DFT results

tetragonal Pd1 Rh5 (No. 123) was studied in GGA-PBEsol, where its electronic density of states near the Fermi level (within about 0.2 eV) equals 1.439 states/eV per atom, its polarization-averaged intraband plasma energy equals 7.910 eV, its Drude ħω_p (ab-plane component) equals 8.164 eV, its Drude plasma frequency for light polarized along c equals 7.377 eV, its bulk resistivity × MFP, directional mean equals 4.021 10⁻¹⁶ Ω m² and its resistivity–mean free path product in the basal plane equals 3.740 10⁻¹⁶ Ω m².
Within PET-OMat-S (machine-learned potential), hexagonal Co2 Ni3 Ti3 (No. 189) is found to have a min. optical phonon freq. at Γ (imag. as negative) of 107.8 cm^-1.
monoclinic Co2 Ni1 P6 Si3 (No. 5) was studied in GGA-PBEsol (remark: without LO-TO splitting), where its maximum zone-center phonon frequency (no LO-TO splitting) equals 521 cm^-1.
Within LAK, Ga3BN2P2 (P-4m2) is found to have an average volume per atom of 14 Å³/atom.
Within r²SCAN, trigonal Mg2 Se3 Te3 Zn4 (No. 156) (same cell size and shape as Cd2Zn4Se3Te3) is found to have a mean distance to the closest neighbouring atom of 2.577 Å and an average distance from the Mg site to its 4 nearest neighbors of 2.675 Å.
Within LDA, alpha-B (No. 166) ((0001) in-plane biaxial strain of -1.2%) is found to have a theoretical energy gap of 1.2 eV. Experimentally, unstrained B (phase not stated) has a band gap of 1.55 eV (298 K).
tetragonal Li2 O4 U1 (No. 139) was studied in r²SCAN+D3(BJ), where its average volume per atom equals 14 Å³/atom. Experiment gives Li2 O4 U1 (Pnma) a volume of 11.73 Å³/atom (diffraction).
Within r²SCAN, tetragonal Pb1 Se4 Sr3 (No. 123) ((001) in-plane biaxial strain of -0.5%) (remark: without LO-TO splitting) is found to have a maximum zone-center phonon frequency (no LO-TO splitting) of 157 cm^-1.
Within HSE, orthorhombic Nb (No. 70) is found to have an average volume per atom of 18 Å³/atom. Experimentally, Nb (Im-3m) has a volume of 17.98 Å³/atom (diffraction).
tetragonal Au2 Ga1 Ti3 (No. 123) was studied in PET-OMAD-S (machine-learned potential), where its second-order elastic constant C44 equals 93.01 GPa, its VRH Poisson's ratio equals 0.346, its polycrystalline P-wave velocity equals 4.307 km/s, its v_t (polycrystal) equals 2.090 km/s and its θ_D from the mean sound velocity equals 278.6 K.
wurtzite BP (P63mc) was studied in r²SCAN, where its average volume per atom equals 12 Å³/atom. In experiments on BP (F-43m), the volume is 11.68 Å³/atom (diffraction).
Within GGA-PBEsol, cubic ordered Zr0.75Ti0.25AgIn (No. 215) is found to have an average volume per atom of 22 Å³/atom.
K2CdTe2 (Ibam) was studied in TASK, where its theoretical energy gap equals 3.1 eV.
Within SevenNet-l3i5 (machine-learned potential), tetragonal Sr2 Zn1 (No. 139) (remark: without LO-TO splitting) is found to have a maximum zone-center phonon frequency (no LO-TO splitting) of 111 cm^-1.
Within MACE-MPA-0 (machine-learned potential), orthorhombic Al1 Rh1 Ta1 (No. 74) is found to have an arithmetic mean of the Voigt and Reuss shear moduli of 94.70 GPa, an isotropic Young's modulus in the Voigt–Reuss–Hill (VRH) scheme of 249.1 GPa, a VRH Poisson's ratio of 0.315, a polycrystalline P-wave velocity of 5.598 km/s, a v_t (polycrystal) of 2.909 km/s and a θ_D from the mean sound velocity of 389.8 K.
cubic I6 In1 Lu1 Rb2 (No. 225) was studied in LDA, where its hole conductivity effective mass (directional harmonic mean) equals 0.475 m₀.